{"compound": "La2O2(SO4)", "space_group": "C2/c, No. 15", "method": "revPBE", "cell volume per atom [Å3/atom]": 14.4}
{"compound": "Cs2CrO4", "space_group": "Pnma, No. 62", "experimental value": "volume 20.71 Å³/atom (diffraction)", "method": "PBEsol", "cell volume per atom [Å3/atom]": 20.7}
{"compound": "RbAuI3", "space_group": "C2/m, No. 12", "experimental value": "volume 40.85 Å³/atom (295 K, diffraction)", "method": "RPBE", "remark": "it relaxed far from the starting structure", "cell volume per atom [Å3/atom]": 56.1}
{"compound": "NdVO4", "space_group": "I41/amd, No. 141", "experimental value": "volume 14.39 Å³/atom (diffraction)", "method": "optB86b-vdW", "cell volume per atom [Å3/atom]": 14.5}
{"compound": "ZrSiS", "space_group": "P4/nmm, No. 129", "experimental value": "volume 16.86 Å³/atom (diffraction)", "method": "BEEF-vdW", "cell volume per atom [Å3/atom]": 17.2}
{"compound": "Ti3AlC2", "space_group": "P63/mmc", "method": "optB86b-vdW", "cell volume per atom [Å3/atom]": 12.6}
{"compound": "B19 TiPt", "experimental value": "TiPt (Pm-3m): volume 16.26 Å³/atom (diffraction)", "method": "PET-OMat (a learned potential that was trained on PBE), at its own relaxed structure and not DFT's", "cell volume per atom [Å3/atom]": 15.7}
{"compound": "orthorhombic ZnAs", "experimental value": "volume 19.46 Å³/atom (100 K, diffraction)", "method": "revPBE", "cell volume per atom [Å3/atom]": 20.6}
{"compound": "spinel CdCr2Se4", "space_group": "Fd-3m", "experimental value": "volume 22.07 Å³/atom (diffraction)", "method": "PBEsol, at 300 K with vibrations, on the crystal relaxed again in that", "cell volume per atom [Å3/atom]": 21.9}
{"compound": "Ba2NiWO6", "space_group": "Fm-3m", "experimental value": "volume 13.12 Å³/atom (diffraction)", "method": "optB86b-vdW", "cell volume per atom [Å3/atom]": 13.1}
{"compound": "SrGeO3", "space_group": "Pm-3m", "experimental value": "SrGeO3 (C2/c): volume 15.91 Å³/atom (293 K, diffraction)", "method": "r2SCAN", "cell volume per atom [Å3/atom]": 11.0}
{"compound": "Mn3Sn", "space_group": "P63/mmc, No. 194", "experimental value": "volume 15.77 Å³/atom (diffraction)", "method": "r2SCAN+D3", "cell volume per atom [Å3/atom]": 16.3}